First-principles data

## Cd2MgS3 (P3m1, trigonal)
PBEsol results
cell volume per atom: 24.0 Å³/atom

## VNbCN (P3m1, trigonal), +3% isotropic strain within the (0001) plane
r2SCAN results
cell volume per atom: 10.3 Å³/atom

## CdZnSe2 (P3m1)
PW91 results
cell volume per atom: 26.9 Å³/atom

## cubic LuH2, +1.5% isotropic strain within the (110) plane
PET-OMAD-S (machine-learned potential) results
cell volume per atom: 10.4 Å³/atom
experiment: unstrained LuH2 (Fm-3m): volume = 10.62 Å³/atom (diffraction)

## InGaNAs (Cm, monoclinic)
LDA results
cell volume per atom: 18.5 Å³/atom

## C54 TiSi2, +3% isotropic strain within the (001) plane
PBEsol results
cell volume per atom: 14.5 Å³/atom
experiment: unstrained TiSi2 (Fddd): volume = 14.14 Å³/atom (diffraction)

## Cs2InAlH6 (Fm-3m)
MACE-MPA-0 (machine-learned potential) results
cell volume per atom: 17.6 Å³/atom

## Au4Li (R-3m), -0.5% biaxial strain in the (0001) plane
PBE results
cell volume per atom: 17.1 Å³/atom

## L10 PdFe, antiferromagnetic order between adjacent (110) planes
PBEsol results
cell volume per atom: 13.2 Å³/atom

## YAg3Si2 (P6/mmm, hexagonal)
PBEsol results
cell volume per atom: 18.1 Å³/atom

## LaCuSbO (P4/nmm, tetragonal)
PBE results
cell volume per atom: 20.9 Å³/atom

## PbGeO2 (Cm, monoclinic), at a pressure of 2 GPa
LDA results
cell volume per atom: 15.3 Å³/atom

## TiGe (F-43m, cubic)
PBE results
cell volume per atom: 25.0 Å³/atom

## Si7C4Ge3 (Cm), +1.5% uniaxial strain along [001]
PET-OMAD-S (machine-learned potential) results
cell volume per atom: 14.1 Å³/atom

## ordered Pb3SnSe1.5Te2.5 (Amm2, orthorhombic)
PET-OMat-S (machine-learned potential) results
cell volume per atom: 32.9 Å³/atom

## ordered PbS0.25Se0.25Te0.5 (C2/m, monoclinic)
PBE results
cell volume per atom: 31.6 Å³/atom